Computed values

With DFT (LDA), we obtain for WO₂Cl (#123) (+1.6% biaxial strain in the (001) plane) (remark: doubtful) a D(E) averaged from about 0.2 eV below to about 0.2 eV above EF of 0.325 states/eV per atom. With SCAN, we obtain for TiTaCo6 (P4/mmm) (+3% uniaxial strain along [100]) a D(E) averaged from about 0.2 eV below to about 0.2 eV above EF of 0.714 states/eV per atom, a total energy per atom referenced to zero strain of 8.850 meV atom⁻¹ and a uniaxial stress σ (positive in tension) of 8.323 GPa. Calculations on Ni (Fm-3m) (+0.8% uniaxial strain along [001]) with DFT-PBE yield a D(E) averaged from about 0.2 eV below to about 0.2 eV above EF of 1.551 states/eV per atom, an average Fermi velocity of 3.010 10⁵ m/s, a spin polarisation near the Fermi level of -78.43 % and a largest local magnetic moment (spin contribution) of 0.643 Bohr magnetons. In experiments on unstrained Ni (Fm-3m), the ordered moment is 0.62 μB (for Ni, neutron scattering). Calculations on AlCu (P-6m2) (+1% uniaxial strain along [1-100]) with DFT (LDA) yield a D(E) averaged from about 0.2 eV below to about 0.2 eV above EF of 0.229 states/eV per atom, an average Fermi velocity of 8.242 10⁵ m/s, a total energy per atom referenced to zero strain of 0.524 meV atom⁻¹ and a uniaxial stress σ (positive in tension) of 1.184 GPa. Calculations on CoFe (#166) (started as CuPt type) with DFT-PBEsol yield a D(E) averaged from about 0.2 eV below to about 0.2 eV above EF of 1.143 states/eV per atom, an average Fermi velocity of 2.831 10⁵ m/s, a spin polarisation near the Fermi level of -59.49 % and a largest local magnetic moment (spin contribution) of 2.500 Bohr magnetons. As measured, CoFe (Pm-3m) has an ordered moment of 2.9 μB (for Fe, ordered alloy, neutron diffraction and magnetometer). Calculations on L10 FePt (P4/mmm) with DFT-PBE yield a D(E) averaged from about 0.2 eV below to about 0.2 eV above EF of 0.618 states/eV per atom, a spin polarisation near the Fermi level of -36.55 % and a largest local magnetic moment (spin contribution) of 2.832 Bohr magnetons. Measurements on it find an ordered moment of 2.8 μB (for Fe, by neutron diffraction, on a bulk sample). With DFT-r2SCAN, we obtain for Ga₃B₂P₃Sb₂ (#160) (remark: doubtful: the k-mesh, or the interpolation on it, may be too coarse) a D(E) averaged from about 0.2 eV below to about 0.2 eV above EF of 0.097 states/eV per atom. With DFT-PBE, we obtain for LaFeO3 (Pm-3m) (at 3 GPa) a D(E) averaged from about 0.2 eV below to about 0.2 eV above EF of 0.487 states/eV per atom, a spin polarisation near the Fermi level of -66.01 % and a largest local magnetic moment (spin contribution) of 2.363 Bohr magnetons. In experiments on LaFeO3 (orthorhombic perovskite, Pnma) at ambient pressure, the ordered moment is 4.6 μB (for Fe).